How well do first-principles methods describe NdCrGe3 (P63/mmc)?

Volume. Calculations give 19.27 Å³/atom with r²SCAN and 18.82 Å³/atom with GGA-PBE. Experiment gives 18.50 Å³/atom (295 K, diffraction).

Lattice constant a. Calculations give 6.159 Å with GGA-PBE. In the lab it is 6.126 Å (295 K, diffraction).

Lattice constant c. Calculations give 5.73 Å with GGA-PBE. In the lab it is 5.691 Å (295 K, diffraction).